First-principles data

We ran PBE on an ultrathin sheet of Cl2 Zn1 (biaxial strain ε∥ = -1%) and found that its mean distance to the nearest neighbour is 2.479 Å, its height between the outermost atoms is 2.772 Å, its shortest distance from Zn to its first shell of neighbours is 2.479 Å and its longest distance from Zn to its first shell of neighbours is 2.479 Å.
We ran LDA (VWN) on Sn2 Te8 Ti1 Zr1 [#10] and found that its calculated band gap is 0.00 eV.
When B1 YSb is calculated with PBE, the Poisson's ratio (Hill average) is 0.252, the longitudinal speed of sound in a polycrystal is 4.324 km/s, the transverse speed of sound in a polycrystal is 2.491 km/s and the elastic Debye temperature is 264.9 K.
When Ge2 Lu1 [#65] ((100) in-plane biaxial strain of -1%) is calculated with SevenNet-l3i5 (machine-learned potential) (remark: doubtful: it relaxed to a cell whose proportions differ from the given one's by over 8%), the energy relative to the unstrained cell is 1.305 meV/atom and the mean in-plane stress, positive in tension is -1.040 GPa.
We ran optB88-vdW on an ultrathin sheet of Br2 Co1 and found that its work function is 5.94 eV.
When Mg2 Se1 Te3 Zn2 [#42] ([100] axis strained by -1.5%, remaining dimensions unchanged) is calculated with MACE-MPA-0 (machine-learned potential), the energy relative to the unstrained cell is 1.460 meV/atom and the uniaxial stress, positive in tension is -1.041 GPa.
We ran PBEsol on CsCl-type TiFe and found that its Poisson's ratio (Hill average) is 0.292, its longitudinal speed of sound in a polycrystal is 7.055 km/s, its transverse speed of sound in a polycrystal is 3.824 km/s and its elastic Debye temperature is 549.5 K. When it is measured, the Debye temperature is 529 K (CsCl type, Mossbauer lattice temperature from 78-295 K slope, bare Fe atom mass assumed, 57Fe Mossbauer recoil-free fraction).
We ran PBEsol on ScGaAl2O6 [R3] and found that its electron effective mass is 0.44 m_e.
We ran LDA on O2 Sn1 Zn1 [#99] and found that its calculated smallest direct gap is 1.655 eV.
We ran PBE on WCrB8 [C2/m] (+1.2% biaxial strain in the (001) plane) and found that its volume is 8.2 Å³/atom.
When Mg1 S5 Zn4 [#160] is calculated with PBE, the electron effective mass is 0.18 m_e.
We ran PET-OMat-S+D3(BJ) (machine-learned potential) on Hf1 S4 Ti1 [#164] and found that its bulk modulus is 42 GPa.
We ran AM05 on D019 Fe3Sn [P63/mmc] (spins alternating (0001) planes) and found that its calculated band gap is 0.00 eV.
When Cu2 Ni1 Ru1 [#123] is calculated with LDA, the calculated band gap is 0.00 eV.
When C [Fd-3m] (-1.5% biaxial strain in the (001) plane, other dimensions held) is calculated with GW (G₀W₀@PBE), the calculated band gap is 5.41 eV. Measurements on unstrained C (diamond, Fd-3m) find a band gap of 5.5 eV (298 K).
When Nb1 O6 Si1 Zr1 [#156] is calculated with MS2, the density of states within about 0.2 eV of the Fermi level is 0.647 states/eV per atom.
We ran LAK on CsW2O6 [Fd-3m] (remark: doubtful: it includes the strain energy of another functional's geometry) and found that its formation energy is -2.41 eV/atom.
We ran r²SCAN on GaAlNAs [P3m1] and found that its density of states within about 0.2 eV of the Fermi level is 0.081 states/eV per atom.
When S1 Se2 Sn3 [#164] is calculated with CHGNet 0.3.0 (machine-learned potential), the lowest optical phonon at the zone centre (negative if imaginary) is 28.44 cm⁻¹.
We ran PBE on an ultrathin sheet of Hf1 S2 Se2 Sn1 (+3% in-plane uniaxial strain perpendicular to the shortest lattice vector) (remark: doubtful) and found that its longest distance from S to its first shell of neighbours is 3.060 Å.
When In1 Pb4 Te5 [#139] (-2% axial strain in the [100] direction) is calculated with MACE-MPA-0 (machine-learned potential), the volume is 34.4 Å³/atom.
When C4 Ti3 V1 [#221] is calculated with SevenNet-0 (machine-learned potential), the formation energy is -0.79 eV/atom.
We ran HSE03 on an ultrathin sheet of Hf1 Se2 (lattice fixed to that of HfS₂) and found that its electron affinity is 4.96 eV.
When cubic InP [#216] is calculated with PBE+D3(BJ) (remark: without LO-TO splitting), the highest zone-center phonon is 298 cm-1. Experiment gives it a highest zone-centre phonon of 302 cm⁻¹ (zinc blende, confocal micro-Raman).